Computed values

AgIO$_3$ (No. 29)
functional: r²SCAN
average volume per atom: 15.7 Å³/atom
experiment: volume 15.94 Å³/atom (diffraction)

B2 NiTi
functional: r2SCAN+rVV10
average volume per atom: 13.2 Å³/atom
experiment: NiTi (P21/m): volume 13.64 Å³/atom (diffraction)

GaPd$_2$Zr (No. 225)
functional: HSEsol
average volume per atom: 16.0 Å³/atom

GaGd$_4$S$_9$Sb (No. 41)
functional: PBE+D3
average volume per atom: 21.6 Å³/atom
experiment: volume 22.16 Å³/atom (293 K, diffraction)

ReO3-type F$_3$Sc
functional: r2SCAN+D3
average volume per atom: 16.3 Å³/atom
experiment: volume 16.15 Å³/atom (300 K, diffraction)

B$_3$Cr$_5$ (No. 140)
functional: B3LYP
average volume per atom: 9.5 Å³/atom
experiment: volume 9.18 Å³/atom (diffraction)

zircon-type YAsO4 (I41/amd)
functional: GGA-PBEsol
average volume per atom: 13.0 Å³/atom
experiment: volume 12.40 Å³/atom (diffraction)

CCr$_2$Ge MAX phase (No. 194)
functional: revPBE
average volume per atom: 11.5 Å³/atom

SmBiW2O9 (Pnma)
functional: BEEF-vdW
average volume per atom: 14.8 Å³/atom
experiment: volume 14.09 Å³/atom (293 K, diffraction)

B2 RhSc (No. 221)
functional: PET-OMATPES (a learned potential that was trained on r2SCAN), at its own relaxed structure and not DFT's
average volume per atom: 16.6 Å³/atom
experiment: volume 16.45 Å³/atom (diffraction)

BrLaO (No. 129)
functional: B3LYP
remark: it relaxed far from the starting structure
average volume per atom: 34.1 Å³/atom
experiment: volume 21.07 Å³/atom (diffraction)

monoclinic GeP
functional: GGA-PBEsol
average volume per atom: 19.6 Å³/atom
experiment: volume 20.75 Å³/atom (90 K, diffraction)

alpha-P4S3 (Pnma)
functional: BLYP
remark: it relaxed far from the starting structure
average volume per atom: 117.3 Å³/atom
experiment: volume 24.29 Å³/atom (diffraction)

CaN$_2$Zn$_2$ (No. 164)
functional: optB88-vdW
average volume per atom: 12.5 Å³/atom

CdCeCsSe$_3$ (No. 63)
functional: optB86b-vdW
average volume per atom: 32.6 Å³/atom
experiment: volume 32.91 Å³/atom (153 K, diffraction)

InKO$_6$Te$_2$ (No. 62)
functional: r2SCAN+D3
average volume per atom: 15.8 Å³/atom
experiment: volume 16.01 Å³/atom (298 K, diffraction)